Computed values

formula  symmetry  case  theory  remark  formation energy [eV/atom]  measured
monoclinic LaScTiBiO6  Pm  -  LDA  doubtful: it includes the strain energy of another functional's geometry  -3.04  -
hexagonal Hg3Li  P6_3/mmc  -  PET-OMAD-S (machine-learned potential)  -  -0.27  formation enthalpy -110 kJ/mol (give or take 0.022, at 291 K)
trigonal MgCdZnS3  P3m1  -  PBE  -  -0.93  -
tetragonal Ru2PtAgAl2  P4mm  -  PBE  -  -0.27  -
rhombohedral Zn2GaAl3O8  R-3m  -  WC  -  -2.63  -
tetragonal YScIn2N4  I4/mmm  -  PBE  -  -0.70  -
monoclinic Cd2SSe  Cm  Cm configuration, 50% heteroatomic pairs  PET-OMAD-S (machine-learned potential)  -  -0.60  -
cubic KSb2  Fd-3m  -  PET-OMAD-S (machine-learned potential)  -  -0.31  -
orthorhombic Dy3Co2Si3  Cmcm  -  PBE  -  -0.74  -
Al6S7  P21/m  -  r2SCAN  doubtful: it includes the strain energy of another functional's geometry  -0.95  -
monoclinic TiHfCo2Si2  P2_1/m  -  PET-OMat-S (machine-learned potential)  -  -0.83  -
rock-salt tin monophosphide  -  -  PET-OMat-S (machine-learned potential)  -  0.00  -
tetragonal LaSc2S4I  P4/mmm  -  PET-MAD-S 1.6 (machine-learned potential)  -  -2.08  -
tetragonal Ge2Zn3As2O2  I4/mmm  -  SevenNet-0 (machine-learned potential)  -  -0.36  -
In2AlN2Sb  P3m1  -  PBEsol  -  -0.31  -
SrCaSn2O6  I-42m  -  SevenNet-l3i5 (machine-learned potential)  -  -2.19  -